Simulation summary

monoclinic Mn₃O₂Se [C2/c] by r2SCAN meta-GGA → calculated bandgap 1.10 eV
CaY2H6 [Immm] by r²SCANh → calculated bandgap 0.00 eV
zincblende MgS by DD-RSH-CAM → calculated bandgap 5.60 eV
cubic BaPt₃O₄ [Pm3̄n] by r2SCAN meta-GGA → calculated bandgap 0.00 eV
rhombohedral Y₃ZrO₆ [R3̄] by HSE06 hybrid DFT → calculated bandgap 0.45 eV
trigonal LiCuFeAlO₄ [P3m1] by r²SCAN+U → calculated bandgap 1.15 eV
orthorhombic MgGeO₃ [C222₁] by r2SCAN meta-GGA → calculated bandgap 4.13 eV; vs measured: MgGeO3 (Pbca): optical gap 5.68 eV (polycrystal, 295 K, diffuse reflectance)
monoclinic Al₂WO₅ [C2/m] by r2SCAN meta-GGA → calculated bandgap 1.35 eV
monoclinic Hf₆AlP₂ [P2₁/c] by r²SCAN+rVV10 → calculated bandgap 0.00 eV
SrMgMo2N4 [P-3m1] by HSE06 hybrid DFT → calculated bandgap 0.64 eV
orthorhombic Gd₂RuO₅ [Pnma] by HSE06 hybrid DFT → calculated bandgap 2.06 eV
monoclinic FeHfZrS₅ [P2₁/c] by HSE06+D3 → calculated bandgap 0.90 eV
orthorhombic Ca₂Al₂O₅ [Ima2] by r2SCAN meta-GGA → calculated bandgap 4.34 eV
tetragonal BaSO₄ [I4₁/amd] by r2SCAN meta-GGA → calculated bandgap 6.63 eV
orthorhombic AlTe₂I [I2₁2₁2₁] by r2SCAN meta-GGA → calculated bandgap 0.76 eV
Cu2Mo2Te5 [P-3] by r²SCAN+rVV10 → calculated bandgap 0.00 eV
Be4Ni3Al5O16 [P-1] by HSE06 hybrid DFT → calculated bandgap 2.20 eV
tetragonal Ba₂Co₃O₆(O₂) [I4̄2m] by HSE06 hybrid DFT → calculated bandgap 2.30 eV
triclinic RbSc₃In₃(NO₂)F₂₀ [P1̄] by HSE06 hybrid DFT → calculated bandgap 5.71 eV
LaO2 [Cmcm] by HSE06 hybrid DFT → calculated bandgap 0.52 eV
monoclinic GeW₂O₇ [C2] by r²SCAN+U+rVV10 → calculated bandgap 0.91 eV
trigonal ScAl₃O₆ [P3̄m1] by r2SCAN meta-GGA → calculated bandgap 3.32 eV
trigonal Tl₃LuMg₂Cd₄Zn₆Sc₂S₁₈ [P3̄m1], treated as non-magnetic by r2SCAN meta-GGA → calculated bandgap 0.70 eV
Ga7Te10 [R32] by HSE06 hybrid DFT → calculated bandgap 1.59 eV